First-principles data

B2 PdCu [Pm-3m] by AM05 (remark: doubtful: it includes the strain energy of another functional's geometry) → formation energy -0.09 eV per atom [expt.: formation enthalpy -25.3 kJ/mol]
NaScRuH6 [#216] by HSE06 (remark: doubtful: it includes the strain energy of another functional's geometry) → formation energy -0.53 eV per atom
VSn2 [#181] by BEEF-vdW → formation energy 0.19 eV per atom
Ca2PbBr6 [#162] by vdW-DF3-opt2 → formation energy -1.96 eV per atom
CsRbNiH4 [#119] by r2SCAN → formation energy -0.24 eV per atom
CaZrWO6 [#149] by BEEF-vdW → formation energy -2.89 eV per atom
In2Ga3P4As [R3m] by PBEsol → formation energy -0.27 eV per atom
Pd2In3Bi [#42] by PET-OMat-S (machine-learned potential) → formation energy -0.34 eV per atom
Ta8Ru3Cd [#123] by PBEsol → formation energy -0.10 eV per atom
Ta3MoSe6Te2 [#25] by r²SCAN+rVV10 (remark: doubtful: it includes the strain energy of another functional's geometry) → formation energy -0.72 eV per atom
PdF2 [#225] by PET-MAD-S 1.6 (machine-learned potential) → formation energy -1.01 eV per atom [expt.: PdF2 (P42/mnm): formation enthalpy -495 kJ/mol (at 298 K, by solution calorimetry)]
CsAsS3 [#71] by PET-MAD-S 1.6 (machine-learned potential) → formation energy -0.65 eV per atom
Mg2Cd5S5Se2 [#160] by HSE06 (remark: doubtful: it includes the strain energy of another functional's geometry) → formation energy -0.88 eV per atom
Fe3Pt2Co3 [P-4m2] by PBEsol → formation energy -0.07 eV per atom
ZrRuCoGe [F-43m] by PBEsol → formation energy -0.48 eV per atom
Na2BaSrB2O6 [C2/m], C2/m order with 60% unlike pairs by SevenNet-l3i5 (machine-learned potential) → formation energy -2.53 eV per atom
BaPO3 [Fm-3m] by LAK (remark: doubtful: it includes the strain energy of another functional's geometry) → formation energy -2.01 eV per atom
Sc3P2Bi [#194] by PET-OMat-S (machine-learned potential) → formation energy -1.24 eV per atom
Co3Pt2Al3 [#166] by r²SCAN+rVV10 (remark: doubtful: it includes the strain energy of another functional's geometry) → formation energy -0.36 eV per atom
Zr4MoCN4 [Imm2] by N12 (remark: doubtful: it includes the strain energy of another functional's geometry) → formation energy -1.27 eV per atom
Co2TaAl [#123] by r2SCAN → formation energy -0.31 eV per atom
Nb3Co3Ge2Si [P-62m] by r2SCAN (remark: doubtful: it includes the strain energy of another functional's geometry) → formation energy -0.45 eV per atom
V2Co3 [#63] by PET-OMat-S (machine-learned potential) → formation energy -0.12 eV per atom
Fe5Co2Sn [I4/mmm] by MACE-MPA-0 (machine-learned potential) (remark: doubtful: it relaxed to a cell whose proportions differ from the given one's by over 8%) → formation energy 0.06 eV per atom